formula	symmetry	system	theory	remark	result	lab value
MgZr2As2	P4/mbm	(100) surface, 14.6 Å film	HSE06 hybrid DFT	-	E_vac − E_F 4.11 eV	-
Au₃Pd₄	-	(001) slab, roughly 10 Å in thickness, a {110} face of the cubic parent, outermost palladium substituted with silver	r2SCAN meta-GGA	-	DOS within ~0.2 eV of E_F 0.386 states/eV per atom	-
CsAu2F7	C2/c	(001) surface, 6.3 Å film	HSE06 hybrid DFT	-	calculated min. direct gap 4.332 eV	-
CsClF2	Pnnm	-	DFT (PBEsol)	-	volume per atom 26.2 Å3/atom	-
tetragonal Nb₂O₆SrTa₂	P4/mmm	neutral O-site vacancy (2-fold site), periodic cell with 33 atoms	r2SCAN meta-GGA	-	mean outward relaxation of the nearest neighbours around the defect -0.067 Å; greatest distance moved by any host atom 0.084 Å	-
ZrSe2	P-6m2	sheet, 2 layers	rev-vdW-DF2	doubtful: the result may have an error that comes from the set-up or the analysis	CBM depth below vacuum 5.59 eV	ZrSe2 (P-3m1): electron affinity = 5.02 eV ((001) face, photoemission threshold minus known band gap)
monoclinic CrN₃NbW	Cm	neutral W-site vacancy, periodic cell with 24 atoms	r2SCAN meta-GGA	-	DOS within ~0.4 eV of E_F 0.354 states/eV per atom; spin polarisation in the vicinity of the Fermi level -5.69 %; net spin magnetization integrated over the cell 0.969 μB; largest atomic spin magnetic moment 2.635 μB	-
PbSnSSe	Pm	-	rVV10	-	average electron effective mass 0.18 m_e	-
orthorhombic copper sesquioxide (010) surface	Fdd2	film 14.9 angstroms in thickness	HISS	-	ionization potential 8.53 eV	-
Sc2W2C3	C2/m	(001) surface, 15.5 Å film	DFT (PBEsol)	-	DOS within ~0.2 eV of E_F 0.498 states/eV per atom	-
triclinic CGe₄Si₄Sn	P1	-	DFT (PBEsol)	-	enthalpy of mixing ΔH_mix from the I4̄ end members Si₅CGe₄ and Sn₅CGe₄ 7.774 meV per atom	-
chalcopyrite ZnSnAs2	I-42d	Na substituting for Zn, 1 in 8	r2SCAN meta-GGA	doubtful	net spin magnetization integrated over the cell 0.185 μB; largest atomic spin magnetic moment 0.021 μB	-
Zr3GaN	Cmcm	(110) surface, 12.9 Å film	r²SCAN+D3(BJ)-ATM	doubtful: it includes the strain energy of another functional's geometry	E_surf 2.37 J/m^2	-
orthorhombic Mg₃S₂Se (100) surface	Immm	film 3.7 angstroms in thickness	HSE12s	-	ionization potential 6.17 eV	-
rhombohedral MoTa₂W₂ (112̄0) surface	R3̄m	film 9.0 angstroms in thickness	EAM (force field)	-	E_surf 2.28 J/m^2	-
Ag4SnSiS2Te4	Cm	-	r²SCAN+D3(BJ)	doubtful: it includes the strain energy of another functional's geometry	enthalpy of formation -0.17 eV/atom	-